r²SCAN run on FeAl4 [C2/c, No. 15] finished: volume = 17.0 Å³ per atom
r²SCAN run on Pd5AuAs2 [Immm, No. 71] finished: volume = 16.5 Å³ per atom
r²SCAN run on Ba7In4 [P-6m2, No. 187] finished: volume = 45.5 Å³ per atom
r²SCAN run on Ca2FeSn2 [C2/m] finished: volume = 25.9 Å³ per atom
r²SCAN run on Ca2NiPd3 [R-3m, No. 166] finished: volume = 17.8 Å³ per atom
r²SCAN run on V4Rh5As5 [I-4, No. 82] finished: volume = 16.9 Å³ per atom
r²SCAN run on BaSr2Au [R3m, No. 160] finished: volume = 48.5 Å³ per atom
r2SCAN+rVV10 run on Hf2TiTe4 [C2/m, No. 12] finished: volume = 25.9 Å³ per atom
r2SCAN+rVV10 run on Rb2Ga2P2S9 [Pmn21, No. 31] finished: volume = 26.9 Å³ per atom [measured: volume 27.26 Å³/atom (293 K, diffraction)]
r2SCAN+U run on Ba2FeNbO6 [P63/mmc] finished: volume = 13.8 Å³ per atom
r2SCAN+U run on Cu3SnO4 [I-42m, No. 121] finished: volume = 12.8 Å³ per atom
r2SCAN+rVV10 run on PtS6Br2 [P-1, No. 2] finished: volume = 24.0 Å³ per atom
r²SCAN run on Zn5Ga3 [Cmmm, No. 65] finished: volume = 15.4 Å³ per atom
r2SCAN+U+rVV10 run on Mg2FeI6 [C2/m, No. 12] finished: volume = 33.6 Å³ per atom
r2SCAN+U run on FeRhO4 [P21/c, No. 14] finished: volume = 10.3 Å³ per atom
r²SCAN run on ScNiB4 [Pbam, No. 55] finished: volume = 8.7 Å³ per atom [measured: volume 8.84 Å³/atom (diffraction)]
r2SCAN+rVV10 run on Na3TlCl6 [P-31c, No. 163] finished: volume = 25.4 Å³ per atom
r2SCAN+rVV10 run on FrBiPo2 [R-3m] finished: volume = 44.0 Å³ per atom
r²SCAN run on Eu2CuN2 [I4/mmm, No. 139] finished: volume = 16.1 Å³ per atom
r²SCAN run on Li3Ce2PuS6 [C2/m] finished: volume = 22.3 Å³ per atom
r²SCAN run on CuPdIrS4 [Imma, No. 74] finished: volume = 17.3 Å³ per atom
r2SCAN+rVV10 run on Hf2TaTe6 [C2/m, No. 12] finished: volume = 30.1 Å³ per atom
r2SCAN+U+rVV10 run on Cs2KCu2Cl6 [C2/m] finished: volume = 31.1 Å³ per atom
r²SCAN run on La2Ag4Ga3Sn [P-4m2] finished: volume = 22.0 Å³ per atom
r²SCAN run on WRh3Zn2 [P4/mmm, No. 123] finished: volume = 13.8 Å³ per atom
r²SCAN run on BaMg2Pt [Cmcm, No. 63] finished: volume = 26.8 Å³ per atom
r2SCAN+U run on K2UCl4F2 [P-1, No. 2] finished: volume = 25.7 Å³ per atom
r²SCAN run on Sr3Au8Sn3 [Pnnm] finished: volume = 23.3 Å³ per atom [measured: volume 22.72 Å³/atom (273 K, diffraction)]
r2SCAN+rVV10 run on Na4Er3YSe8 [R-3m, No. 166] finished: volume = 24.7 Å³ per atom
r2SCAN+rVV10 run on Cu2HgI3Br [Cm, No. 8] finished: volume = 30.7 Å³ per atom
r²SCAN run on Cu2Au6Al [Fmmm, No. 69] finished: volume = 15.8 Å³ per atom
r2SCAN+rVV10 run on Ba2YTaS6 [Fm-3m] finished: volume = 25.5 Å³ per atom